crystal & space group & theory & result & measured \\
\hline
monoclinic potassium strontium yttrium bromide KSr2YBr8 & P2/m, monoclinic & r2SCAN+rVV10 & theoretical least direct gap 4.60 eV & - \\
cubic sodium thallium rhodium chloride NaTl2RhCl6 & Fm-3m, cubic & HSE06 hybrid DFT & theoretical least direct gap 2.98 eV; theoretical band gap with spin-orbit coupling 2.88 eV; theoretical least direct gap with spin-orbit coupling 2.91 eV & - \\
trigonal Br3Ca2Cl & P-3m1, trigonal & HSE06 hybrid DFT & theoretical least direct gap 5.95 eV; theoretical band gap with spin-orbit coupling 5.87 eV & - \\
Na2CaF4 & I41/amd & HSE06 hybrid DFT & theoretical least direct gap 8.89 eV; theoretical band gap with spin-orbit coupling 8.88 eV & - \\
triclinic C18H8F16I2N4 & P-1, triclinic & HSE06 hybrid DFT & theoretical least direct gap 3.24 eV; theoretical band gap with spin-orbit coupling 3.14 eV; theoretical least direct gap with spin-orbit coupling 3.14 eV & - \\
triclinic C11H17CdCl2N3 & P-1, triclinic & HSE06 hybrid DFT & theoretical least direct gap 3.56 eV; theoretical band gap with spin-orbit coupling 3.56 eV & - \\
Li2TlPSe4 & I-42m & HSE06 hybrid DFT & theoretical least direct gap 2.28 eV; theoretical band gap with spin-orbit coupling 2.04 eV; theoretical least direct gap with spin-orbit coupling 2.19 eV & - \\
rhombohedral strontium magnesium iodide SrMg3I8 & R-3m, rhombohedral & r2SCAN+rVV10 & theoretical least direct gap 3.72 eV; theoretical band gap with spin-orbit coupling 3.40 eV & - \\
K4Mg2SnGe & Amm2 & HSE06 hybrid DFT & theoretical least direct gap 0.66 eV; theoretical band gap with spin-orbit coupling 0.33 eV; theoretical least direct gap with spin-orbit coupling 0.63 eV & - \\
orthorhombic strontium chromium nitride Sr3CrN4 & Pbca, orthorhombic & HSE06 hybrid DFT & theoretical least direct gap 2.56 eV; theoretical band gap with spin-orbit coupling 2.56 eV & - \\
triclinic potassium rhodium oxide K3RhO3 & P-1, triclinic & r2SCAN meta-GGA & theoretical least direct gap 1.15 eV & - \\
CeGaSbO6 & P-31c & HSE06 hybrid DFT & theoretical least direct gap 3.44 eV; theoretical band gap with spin-orbit coupling 3.30 eV; theoretical least direct gap with spin-orbit coupling 3.32 eV & - \\
Co2HTeO6 & P1 & HSE06 hybrid DFT & theoretical least direct gap 3.97 eV; theoretical band gap with spin-orbit coupling 3.84 eV & - \\
CaAgBiF6 & P42nm & GW (G₀W₀@r2SCAN) & theoretical least direct gap 6.77 eV; quasiparticle weight at valence top 0.79; quasiparticle weight at conduction bottom 0.85; theoretical band gap with spin-orbit coupling 6.11 eV; theoretical least direct gap with spin-orbit coupling 6.14 eV & - \\
monoclinic plutonium chloride Pu2Cl5 & C2/c, monoclinic & HSE06 hybrid DFT & theoretical least direct gap 0.45 eV & - \\
triclinic H7K2O9P3 & P-1, triclinic & HSE06 hybrid DFT & theoretical least direct gap 8.34 eV; theoretical band gap with spin-orbit coupling 8.34 eV & - \\
orthorhombic IO5Rb3 & Cmcm, orthorhombic & HSE06 hybrid DFT & theoretical least direct gap 3.90 eV; theoretical band gap with spin-orbit coupling 3.91 eV; theoretical least direct gap with spin-orbit coupling 3.91 eV & - \\
Cu2Ge3Te4 & C2/m & r2SCAN+rVV10 & theoretical least direct gap 0.56 eV; theoretical band gap with spin-orbit coupling 0.24 eV & - \\
NaScMo2O8 & P-3m1 & HSE06 hybrid DFT & theoretical least direct gap 5.20 eV; theoretical band gap with spin-orbit coupling 5.18 eV & - \\
monoclinic thallium thorium sulfide Tl4ThS4 & C2/m, monoclinic & HSE06 hybrid DFT & theoretical least direct gap 2.41 eV; theoretical band gap with spin-orbit coupling 1.93 eV; theoretical least direct gap with spin-orbit coupling 2.19 eV & - \\
C8H20Cl4N2Pb & P21/c & HSE06 hybrid DFT & theoretical least direct gap 3.89 eV; theoretical band gap with spin-orbit coupling 3.05 eV; theoretical least direct gap with spin-orbit coupling 3.05 eV & - \\
Fe2TiO5 & Cmc21 & HSE06 hybrid DFT & theoretical least direct gap 3.69 eV & Fe2TiO5 (alloy, Cmcm): smallest direct gap = 2.16 eV (diffuse reflectance) \\
Sr3Al2Sb4 & C2/c & HSE06 hybrid DFT & theoretical least direct gap 1.18 eV; theoretical band gap with spin-orbit coupling 0.97 eV; theoretical least direct gap with spin-orbit coupling 1.08 eV & - \\
monoclinic barium diselenide & Cm, monoclinic & r2SCAN+rVV10 & theoretical least direct gap 1.39 eV & - \\